DFT results

DFT (r2SCAN) gives Ag$_4$Al$_3$InTe$_8$ (C2, #5) an atomic volume of 31.5 Å^3/atom.
DFT-PBE gives hexagonal CsMgCl$_3$ an atomic volume of 30.2 Å^3/atom.
MACE-MPA-0 (machine-learned potential) predicts that LuTaO$_4$ (Cmmm, #65) has an atomic volume of 13.0 Å^3/atom. When LuTaO4 (P2/c) is measured, the volume is 11.92 Å³/atom (diffraction).
DFT-PBEsol gives AgAuPdSn (Pmn2$_1$, #31) an atomic volume of 17.2 Å^3/atom.